Simulation summary

[DFT-PBEsol] Mo3Te (molybdenum telluride) (#225) (remark: doubtful): ⟨vF⟩ = 2.712 10⁵ m/s
[DFT-r2SCAN] CuI2 (copper diiodide) (#123): ⟨vF⟩ = 6.320 10⁵ m/s
[r2SCAN+rVV10] TlHg3 intermetallic (#221), on the lattice of MgHg3 (remark: doubtful): ⟨vF⟩ = 13.98 10⁵ m/s
[TPSS] MnTe (manganese monotelluride) (#194), +2.4% biaxial strain in the (0001) plane: ⟨vF⟩ = 3.046 10⁵ m/s, maximum local spin moment = 3.919 μ_B [experiment: MnTe (P63/mmc): ordered moment = 4.62 μB (for Mn, at 2 K, by neutron diffraction, on a single crystal)]